formula; space group; system; method; remark; computed E_g [eV]; experimental value
W2GeSi3; P4/nmm; -; DFT-PBEsol; -; 0.00; -
LaFe2Si2; I4/mmm; -; LDA (VWN); -; 0.00; -
Mg2Sc3TiC2Sn2; Fmmm, no. 69; -; DFT-r2SCAN; -; 0.00; -
BGa4P4Sb; R3m, no. 160; -; DFT-HSE06; -; 0.00; -
TiSiO4; I-4, no. 82; -; GW (G0W0@HSE06); -; 7.70; -
Ga3AlBP5; Imm2, no. 44; -; HISS; -; 1.79; -
Mg3CdSSeTe2; Cm, no. 8; at 3 GPa; HSEsol; -; 2.39; -
NaAgF6; R-3; -; DFT-HSE06; -; 3.68; -
RbAuO2; Cmcm, no. 63; -; DFT-HSE06; -; 3.35; -
La2TeSeS; P2/m; -; rVV10; -; 1.08; -
CdCu2SnTe3Se; Cm, no. 8; -; HSEsol; -; 0.67; -
beta-Ga2O3; C2/m; -; revTPSS; -; 2.40; band gap = 4.56 eV (monoclinic beta, ceramic, UV-vis absorption)
LuSc2Sn3O6; C2/m, no. 12; -; optPBE-vdW; -; 0.00; -
Hg2AlGa3Se4; Cm, no. 8; -; DD-RSH-CAM; doubtful: the cells may differ in a second way, such as a distortion that only some of them made, so their differences needn't come from the stated change; 1.90; -
In2GaP2As; C2, no. 5; -; DFT-HSE06; -; 1.32; -
Cs3RbCa4As2Sb2; I4mm, no. 107; -; DFT (LDA); -; 1.60; -
Lu3Zr2N4; P-3m1; on the lattice of Y3Zr2N4; LAK; -; 0.00; -
MgCu3B; Pm-3m, no. 221; with the lattice vectors of MgNi3B; DFT-HSE06; -; 0.00; -
ZnPb3S4; C2/m, no. 12; -; DFT-HSE06; doubtful: it relaxed to a cell whose proportions differ from the given one's by over 8%; 1.34; -
TaIrPdNi; I-4m2, no. 119; -; optB86b-vdW; -; 0.00; -
Ta3Ir; Pm-3n, no. 223; -; BEEF-vdW; -; 0.00; band gap = 0 eV (A15, a metal, no gap)
Mg3ZnO4; Imm2, no. 44; at 8 GPa; DSH; -; 6.22; -
CoNiGeSi; Pmc21, no. 26; -; DFT-r2SCAN; -; 0.00; -
YNiSiN; P4/nmm, no. 129; with the lattice vectors of LaNiSiN; DFT-HSE06; -; 0.00; -
TaGaSeCl4; C2, no. 5; -; vdW-DF2; -; 2.01; -
HfGeO4; I41/amd, no. 141; -; sX-LDA; -; 6.04; -
Ru4NiPt3P4; P-43m; -; PBEsol+DMFT; -; 0.00; -
In2Se5S; P1, no. 1; +2% axial strain in the [001] direction; rSCAN; -; 0.82; -
Sn3C3Si2; P3m1, no. 156; -; DFT-HSE06; -; 0.00; -
PdMgF6; R-3, no. 148; with the lattice vectors of PdZnF6; GW (G0W0@r²SCAN); -; 5.52; -
CdHgZn2Se4; P3m1; at 4 GPa; DD-r²SCANH; -; 1.48; -
CoPt2Ni; P2/m, no. 10; +2.4% (001) biaxial strain; DFT-HSE06; -; 0.00; -